Task: estimate the r2SCAN meta-GGA result for Sr₂PbTiO₆ (#123).
Answer: volume per atom 13.6 Å3/atom

Q: What does RPBE give for KYS2 (R-3m) (at 2 GPa)?
A: The volume per atom is 26.1 Å3/atom.
As measured, KYS2 (R-3m) at ambient pressure has a volume of 25.54 Å³/atom (293 K, diffraction).

Task: estimate the DFT-LDA result for NaPO3 (R3m).
Answer: volume per atom 13.2 Å3/atom
When NaPO3 (P21/c) is measured, the volume is 13.12 Å³/atom (diffraction).

Q: What does DFT (PBE) give for Pb2Hg3S4Se (Imm2)?
A: The volume per atom is 31.6 Å3/atom.